Calculated properties

We ran MACE-MPA-0 (machine-learned potential) on Mg2TiGeO6 (R3) (-0.8% biaxial strain in the (0001) plane) and found that its cell volume per atom is 10.2 Å³/atom. When GeBi2Sb2Te7 (P-3m1, #164) is calculated with DFT-LDA, the cell volume per atom is 31.0 Å³/atom. When rock salt HfN is calculated with PET-OMat-S (machine-learned potential), the cell volume per atom is 11.7 Å³/atom. In the lab, it shows a volume of 11.53 Å³/atom (diffraction). When La3Ti3Al2C2 (P4mm, #99) is calculated with DFT (PBE), the cell volume per atom is 20.4 Å³/atom. We ran PET-OMat-S (machine-learned potential) on rock salt CdTe (Fm-3m, #225) and found that its cell volume per atom is 28.9 Å³/atom. Experimentally, CdTe (F-43m) has a volume of 34.01 Å³/atom (diffraction). When PdPt3 (Pm-3m, #221) is calculated with EAM (force field), the cell volume per atom is 14.9 Å³/atom. We ran PBE+D3 on ordered AlSe0.5S0.5 (R3m, #160) and found that its cell volume per atom is 23.3 Å³/atom. When MoSSe (P-6m2, #187) (at a pressure of 3 GPa) is calculated with PBE+D3(BJ), the cell volume per atom is 17.6 Å³/atom.